Computed values

According to DFT-r2SCAN, CdGeO3 ilmenite in R-3 has a lattice thermal conductivity along the most conductive direction at 300 K (BTE, r2SCAN) of 9.61 W/(m·K) and an increase in κ<sub>L</sub> from natural abundance to isotopically pure at 300 K in r2SCAN of 1.67 %. According to r2SCAN+rVV10, Bi<sub>2</sub>Sr<sub>3</sub>Ba<sub>3</sub>N<sub>2</sub> in P6<sub>3</sub>/mmc has a net magnetization of 0.0 μB/atom. At the DFT-r2SCAN level, the (11-20) surface of Fe6Ga2B in P-62m shows a γ<sub>surf</sub> of 2.0 J m⁻². According to DFT-r2SCAN, BiPd<sub>2</sub>Ca<sub>2</sub> in Immm has a net magnetization of 0.0 μB/atom. According to r2SCAN+rVV10, from the optical spectrum, La<sub>4</sub>SiO<sub>2</sub> in R-3m has a Drude plasma frequency of 2.77 eV. According to DFT-r2SCAN, Zr<sub>3</sub>Sc<sub>2</sub>N<sub>4</sub> in P-3m1 has a computed energy band gap of 0.0 eV. According to r2SCAN+U, V<sub>2</sub>CuO<sub>6</sub> in P-1 (remark: the magnetic order is undecided) has a largest site-resolved magnetic moment of 0.65 Bohr magnetons, a saturation magnetic polarisation J<sub>s</sub> of 0.00 T and an energy advantage of parallel spin alignment over the best alternative arrangement of 0.0 meV per magnetic atom. In experiments on it, the ordered moment is 0.7 μB (triclinic, for Cu, 0 K, powder neutron diffraction with NMR extrapolation). According to Meep, on r2SCAN, Pd16B3 in C2/c has a 365 nm extinction ratio as a wire-grid polarizer of 21.7 dB and a transmission of the wire grid at 365 nm of 65 %. At the DFT-r2SCAN level, 2H-NiAgO<sub>2</sub> in P6<sub>3</sub>/mmc shows a mean atomic volume of 11 Å^3/atom. When NiAgO2 (R-3m) is measured, the volume is 11.45 Å³/atom (diffraction). At the DFT-HSE06 level, CaSiO3 in I41/a shows a mean atomic volume of 11 Å^3/atom. Experimentally, CaSiO3 (P-1) has a volume of 13.26 Å³/atom (diffraction). According to r2SCAN+rVV10, Cd<sub>2</sub>HgMgSe<sub>4</sub> in I-42m has a theoretical density of 5.70 g/cm³, a ΔE vs. competing phases of 18 meV per atom and a cohesive energy of 2.78 eV atom⁻¹. According to DFT-r2SCAN, Ga<sub>3</sub>FeCs<sub>4</sub>S<sub>8</sub> in P1 has a largest site-resolved magnetic moment of 3.62 Bohr magnetons, a saturation magnetic polarisation J<sub>s</sub> of 0.00 T and an energy advantage of parallel spin alignment over the best alternative arrangement of -26 meV per magnetic atom.